[HSE06+D3] gray selenium: strong-absorption onset (α = 10 μm⁻¹) = 2.592 eV, reflectance at 589 nm = 24.29 %, 589 nm refractive index = 2.943, extinction coefficient k at 589 nm = 0.000, 193 nm refractive index = 1.892, extinction coefficient k at 193 nm = 0.965; vs expt.: refractive index 3 (at 589 nm, in the basal plane, 298 K)
[rev-vdW-DF2] BrI (Cmcm, orthorhombic), -3% (001) biaxial strain (remark: doubtful: it relaxed to a cell whose proportions differ from the given one's by over 8%): average volume per atom = 34.6 Å³/atom
[r2SCAN] SRO (P63mc, hexagonal), P = 10 GPa: average volume per atom = 12.2 Å³/atom; vs expt.: SrRuO3 (Pnma) at ambient pressure: volume 12.08 Å³/atom (diffraction)
[SevenNet-0 (machine-learned potential)] Y5Ge2O12 (C2/m, monoclinic): average volume per atom = 13.1 Å³/atom
[HSE06] VMoNi8 (P4/m, tetragonal), +1.6% [100] uniaxial strain: average volume per atom = 11.0 Å³/atom
[PBEsol] Ge6Si5C3 (Cm, monoclinic), P = 6 GPa: average volume per atom = 15.8 Å³/atom
[PET-OMat-S (machine-learned potential)] La5P4S (Immm, orthorhombic): min. optical phonon freq. at Γ (imag. as negative) = 68.59 cm⁻¹
[PBEsol+DMFT] YVO3 (Pm-3m, cubic): largest persistent d-electron local moment in the paramagnet = 1.332 Bohr magnetons, max. instantaneous d moment = 1.959 Bohr magnetons, quasiparticle mass renormalization = 3.202
[r2SCAN] HfFe4Pt (F-43m, cubic), up-up-down-down magnetic structure: net spin moment = 0.00 μ_B/atom
[vdW-DF] TeAsI (P3m1, trigonal): average volume per atom = 36.5 Å³/atom
[r2SCAN] Ca2BiI (P4/mmm, tetragonal), P2/m ordering, 67% unlike pairs: average volume per atom = 34.4 Å³/atom
[MACE-MPA-0 (machine-learned potential)] Sr2Pd3CuBi4 (P-4m2, tetragonal), -0.8% [100] uniaxial strain: energy difference ΔE with respect to the unstrained lattice = 0.232 meV atom⁻¹, uniaxial stress (+ tensile, − compressive) = -0.354 GPa